Simulation summary

| Crystal | Symmetry | Case | Functional | Remark | Result | measured |
|---|---|---|---|---|---|---|
| Ca<sub>3</sub>Mg<sub>6</sub>Sb<sub>2</sub>PAs<sub>3</sub> | P31m, trigonal | - | HSE06 | - | ΔE<sub>mix</sub> vs. P3m1 CaMg<sub>2</sub>PAs and P3m1 CaMg<sub>2</sub>SbAs 3.258 meV/atom | - |
| hexagonal YSi<sub>2</sub>(10-11) surface | - | 7.8 Å slab | r2SCAN+SOC | - | vacuum work function 4.07 eV | YSi2 (phase not stated): work function 3 eV |
| Sc<sub>5</sub>SeS<sub>5</sub>(010) surface | P-1, triclinic | 16.4 Å slab | rVV10 | doubtful: it includes the strain energy of another functional's geometry | surface energy per unit area 1.57 J m⁻² | - |
| HfTiSi | P4/nmm | (001) surface, 14.5 Å film | AM05 | - | vacuum work function 2.95 eV | - |
| Y<sub>5</sub>As<sub>3</sub> | P6<sub>3</sub>/mcm, hexagonal | - | r2SCAN | - | cell parameter a 8.503 Å; cell parameter along the c axis 6.120 Å | - |
| Hf<sub>5</sub>AlPb<sub>2</sub>(101) surface | I4/mcm, tetragonal | 12.3 Å slab | HSE06 | - | vacuum work function 3.69 eV | - |
| 1T-PtSe<sub>2</sub> | - | neutral Pt vacancy, 27-atom simulation cell, Pt-rich chemical potentials | rev-vdW-DF2 | doubtful: the cell, or its vacuum, may be too small for this result | formation energy 2.11 eV | - |
| HfNi<sub>2</sub>ZnAl<sub>4</sub> | I4/mmm, tetragonal | neutral Hf antisite on the Zn site, 32 atoms/cell | r2SCAN+rVV10 | - | near-Fermi-level density of states (DOS, window half-width ≈ 0.4 eV) 0.392 states/eV per atom | - |
| As<sub>2</sub>PS<sub>6</sub> | P-31m, trigonal | - | vdW-DF3-opt1 | - | enthalpy of formation -0.16 eV atom⁻¹ | - |
| SrMg<sub>6</sub>Sn<sub>2</sub> | P4/mmm, tetragonal | Sb substitutional on Sn, substitution level 1/8 | SevenNet-0 (machine-learned potential) | - | energy of substitution -0.46 eV | - |
| Ni<sub>2</sub>V<sub>2</sub>O<sub>7</sub> | C2/m, monoclinic | - | r2SCAN | - | volume 11.7 A^3/atom | Ni2V2O7 (P21/c): volume 11.33 Å³/atom (diffraction) |
| Ba<sub>2</sub>CuZnO<sub>4</sub> | P4/mmm, tetragonal | Ga substitutional on Zn, substitution level 1/4 | PBEsol | - | near-Fermi-level density of states (DOS, window half-width ≈ 0.4 eV) 0.208 states/eV per atom | - |
| TaRh3 | P63/mmc | (0001) surface, 19.9 Å film | PBEsol | - | calculated bandgap 0.00 eV | - |
| ordered In<sub>0.2</sub>Ga<sub>0.8</sub>As<sub>0.8</sub>Sb<sub>0.2</sub>(010) surface | Cm, monoclinic | 6.2 Å slab | HSE06 | - | E<sub>vac</sub> − E<sub>CBM</sub> 4.48 eV | - |
| BaCaCdSb<sub>2</sub> | Cmc2<sub>1</sub>, orthorhombic | Ag substitutional on Cd, substitution level 1/6 | LDA | doubtful: it includes the strain energy of another functional's geometry | energy of substitution 0.47 eV | - |
| Ti<sub>3</sub>TaAl<sub>8</sub> | Amm2, orthorhombic | Nb substitutional on Ti (site 1 of 3), substitution level 1/9 | r2SCAN | - | cell parameter a 7.963 Å; b 3.910 Å; cell parameter along the c axis 12.14 Å; average distance from the dopant site to its 12 nearest neighbors 2.834 Å; relative variation of the volume per atom 0.127 % | - |
| BaY<sub>3</sub>Ru | Pmma, orthorhombic | - | PBEsol | without LO-TO splitting | highest optical phonon frequency at Γ 212 cm⁻¹ | - |
| NbWTe4 | Cm | sheet, 1 layer | r2SCAN+rVV10 | doubtful: it includes the strain energy of another functional's geometry | enthalpy of formation -0.20 eV atom⁻¹ | - |
| Rh<sub>2</sub>Pt<sub>3</sub> | I4/mmm, tetragonal | - | PET-OMat-S (machine-learned potential) | - | enthalpy of formation -0.02 eV atom⁻¹ | - |
| Pd<sub>5</sub>Ag<sub>4</sub> | I4/mmm, tetragonal | - | HSEsol | - | calculated bandgap 0.00 eV | - |
| Y<sub>2</sub>ZrSb<sub>3</sub>(100) surface | I4/mmm, tetragonal | 8.5 Å slab | r2SCAN | - | vacuum work function 3.85 eV | - |
| BaSn<sub>2</sub>O<sub>3</sub> | Pnna, orthorhombic | neutral Ba vacancy, 24 atoms per supercell, pure elements as reference | r2SCAN | - | formation energy 6.97 eV | - |
| Mg<sub>2</sub>Zn<sub>3</sub>Ga<sub>4</sub> | Fmmm, orthorhombic | Cu substitutional on Ga, substitution level 1/16 | r2SCAN | - | energy of substitution -0.18 eV | - |
| Ca<sub>2</sub>Cu<sub>3</sub>AlSn<sub>4</sub> | P-4m2, tetragonal | - | SG4 | - | near-Fermi-level density of states (DOS, window half-width ≈ 0.4 eV) 0.271 states/eV per atom | - |
| Pd<sub>2</sub>Bi(10-10) surface | P-62m, hexagonal | 13.3 Å slab | r2SCAN | - | average distance from each atom to its closest neighbor 2.739 Å; film thickness (nucleus to nucleus) 11.45 Å; closest atom–atom distance 2.674 Å | - |
| Au3Ag8 | C2/m | (100) surface, 4.4 Å film | HISS | - | calculated bandgap 0.00 eV | - |
| NbIr | Pmma, orthorhombic | Ga substitutional on Ir (site 1 of 2), substitution level 1/12 | AM05 | doubtful: the average over energy may be far from the value at the Fermi level itself, and can even change the other way | near-Fermi-level density of states (DOS, window half-width ≈ 0.4 eV) 0.815 states/eV per atom | - |
| WIrCo2 | - | (010) film, about 9 Å thick ({10-10} on the underlying hexagonal axes), with Ru for the outermost Ir | r2SCAN | - | net magnetic moment μ 0.58 μ_B/atom | - |
| BaSe | Pm-3m, cubic | - | r2SCAN | - | volume 31.5 A^3/atom | BaSe (Fm-3m): volume 35.94 Å³/atom (diffraction) |
| Ca3Cu4Ga4 | I-42m | Cd substituting for Ga, 1 in 12 | r2SCAN | - | near-Fermi-level density of states (DOS, window half-width ≈ 0.4 eV) 0.439 states/eV per atom | - |
| Ta<sub>2</sub>NbWCo<sub>8</sub> | P3m1, trigonal | neutral Ta vacancy (next to 12 Co, 3 Ta and 1 W), 36 atoms per supercell, pure elements as reference | r2SCAN | - | formation energy 2.59 eV | - |
| WFeIr<sub>2</sub> | I4/mmm, tetragonal | - | PBEsol+DMFT | - | maximum dynamically screened moment of a d shell in the paramagnetic state 1.445 Bohr magnetons; maximum instantaneous local moment of a d shell 2.190 Bohr magnetons; quasiparticle mass enhancement 2.639 | - |